{"compound": "Ni₂NbPO₇", "space_group": "Cm, no. 8", "method": "r²SCAN+rVV10", "remark": "not the ground state", "energy of formation [eV/atom]": -2.12}
{"compound": "Li₃Cl₂At", "space_group": "Imm2, no. 44", "system": "under biaxial strain of -2.4% in the (001) plane", "method": "r²SCAN", "volume [Å³/atom]": 24.7}
{"compound": "Ge4SnTe5", "space_group": "Immm", "method": "HSE06", "computed smallest direct gap [eV]": 0.294}
{"compound": "Ag₂CdPbO₄", "space_group": "I4̄2m, no. 121", "method": "r²SCAN", "energy of formation [eV/atom]": -0.59}
{"compound": "CsYTe₂", "space_group": "P3̄m1, no. 164", "method": "HSE06", "computed band gap [eV]": 2.09}
{"compound": "chalcopyrite CuAlS₂", "system": "under an applied pressure of 2 GPa", "method": "PBEsol", "volume [Å³/atom]": 17.7, "experiment": "CuAlS2 (I-42d) at ambient pressure: volume = 18.57 Å³/atom (diffraction)"}
{"compound": "PdAl₆Ge₂", "space_group": "P6̄2m, no. 189", "method": "HISS", "density of states within about 0.2 eV of the Fermi level [states/eV per atom]": 0.245}
{"compound": "AgCuF₆", "space_group": "R3̄, no. 148", "system": "under biaxial strain of -1.2% in the (112̄0) plane", "method": "HSE06", "remark": "doubtful: two programs disagree under PBEsol", "computed band gap [eV]": 2.52}
{"compound": "W₂InSi₃", "space_group": "P4mm, no. 99", "method": "r²SCAN", "resistivity from phonons at 300 K (in the basal plane) [μΩ cm]": 26.75, "resistivity from phonons at 300 K (along c) [μΩ cm]": 514.7, "electron-phonon coupling constant λ": 0.274, "electrons' mean free path at 300 K [nm]": 6.228}
{"compound": "HfS₃", "space_group": "P2₁/m, no. 11", "system": "strained +5.4% in shear between [100] and [010]", "method": "r²SCAN+D3(BJ)", "energy relative to the unstrained cell [meV/atom]": 7.019, "shear stress [GPa]": 2.048}
{"compound": "Nb2Hf2GeSi", "space_group": "P4mm", "method": "r²SCAN+SOC", "volume [Å³/atom]": 17.8}
{"compound": "SrAuCuSi₂", "space_group": "I4̄m2, no. 119", "system": "+1.6% strain along the [001] axis, no transverse cell relaxation", "method": "r²SCAN", "mean distance to the nearest neighbour [Å]": 2.641, "shortest distance from Sr to its first shell of neighbours [Å]": 3.265, "longest distance from Sr to its first shell of neighbours [Å]": 3.346}
{"compound": "Au2HgSiS3Se", "space_group": "Cm", "method": "HSE06", "computed band gap [eV]": 1.57}
{"compound": "1T-PtS₂", "system": "strained +3.38% in shear between [11̄00] and [0001]", "method": "vdW-DF3-opt2", "remark": "doubtful: it relaxed to a cell whose proportions differ from the given one's by over 8%", "energy relative to the unstrained cell [meV/atom]": 2.466, "shear stress [GPa]": 1.273}
{"compound": "ordered Mg₀.₂₅Zn₀.₇₅Se", "space_group": "Pmm2, no. 25", "method": "PET-OMat-S (machine-learned potential)", "volume [Å³/atom]": 24.4}
{"compound": "LaY₂F₃At₆", "space_group": "Cm, no. 8", "method": "MS2", "remark": "doubtful: it includes the strain energy of another functional's geometry", "energy of formation [eV/atom]": -2.37}
{"compound": "Ca₄AlCo₃O₁₀", "space_group": "Cm, no. 8", "method": "PBEsol", "remark": "doubtful: the cells may be in different spin or electronic states, so their differences needn't come from the stated change", "volume [Å³/atom]": 11.3}
{"compound": "cinnabar-type HgSe", "system": "under biaxial strain of -1.5% in the (112̄0) plane", "method": "HSE06+D3(BJ)", "remark": "without LO-TO splitting", "top optical phonon [cm-1]": 227, "experiment": "unstrained HgSe (F-43m): highest zone-centre phonon = 132 cm⁻¹ (far-infrared reflectivity)"}
{"compound": "Au₃BiSe₄", "space_group": "C2/m, no. 12", "method": "HSE06", "energy of formation [eV/atom]": -0.08}
{"compound": "Cd₂Mg₄S₅Se", "space_group": "R3m, no. 160", "method": "r²SCAN", "energy of formation [eV/atom]": -1.35}
{"compound": "KHBrI", "space_group": "Pm, no. 6", "method": "PBE0", "computed smallest direct gap [eV]": 5.585}
{"compound": "V₂Ag₂C", "space_group": "R3̄m, no. 166", "method": "r²SCAN", "remark": "doubtful", "electron-phonon coupling constant λ": 0.634}
{"compound": "InGaN2", "space_group": "P3m1", "system": "-2% uniaxial strain along [0001]", "method": "r²SCANh", "volume [Å³/atom]": 13.3}
{"compound": "NiSi", "space_group": "C2/m, no. 12", "method": "HSE06", "volume [Å³/atom]": 12.4, "experiment": "NiSi (Pnma): volume = 12.10 Å³/atom (diffraction)"}
{"compound": "AgAlS₂", "space_group": "P3m1, no. 156", "system": "under biaxial strain of -3% in the (0001) plane", "method": "r²SCAN", "strain normal to the (0001) plane [%]": 1.568}
{"compound": "Ta₉Sn₂Pb", "space_group": "C2/m, no. 12", "system": "under biaxial strain of -2.4% in the (100) plane", "method": "HSE03+SOC", "density of states within about 0.4 eV of the Fermi level [states/eV per atom]": 0.667, "energy relative to the unstrained cell [meV/atom]": 14.10, "mean in-plane stress, positive in tension [GPa]": -4.412}
{"compound": "BeHg₄Te₅", "space_group": "I4̄, no. 82", "method": "M08-HX", "computed band gap [eV]": 3.00}
{"compound": "Ba2AlTaO6", "space_group": "Fm-3m", "system": "at 4 GPa", "method": "HSE06", "computed smallest direct gap [eV]": 5.209}
{"compound": "hexagonal MnCoGe", "space_group": "P6₃/mmc, no. 194", "method": "PET-OMat-S (machine-learned potential)", "lowest optical phonon at the zone centre (negative if imaginary) [cm⁻¹]": 109.5}
{"compound": "VPt3Zn2", "space_group": "P4/mmm", "method": "r²SCAN-L", "density of states within about 0.2 eV of the Fermi level [states/eV per atom]": 0.546}
{"compound": "Ta4CP", "space_group": "C2/m", "method": "r²SCAN", "density of states within about 0.2 eV of the Fermi level [states/eV per atom]": 0.392}
{"compound": "CrCu₃Te₃Se", "space_group": "R3m, no. 160", "method": "HSE06", "density of states within about 0.4 eV of the Fermi level [states/eV per atom]": 0.386, "spin polarisation near the Fermi level [%]": 31.22, "largest spin moment on one atom [μB]": 2.905, "energy of mixing from CrCu3Se4 and CrCu3Te4 in the P-43m structure [meV/atom]": 1.799}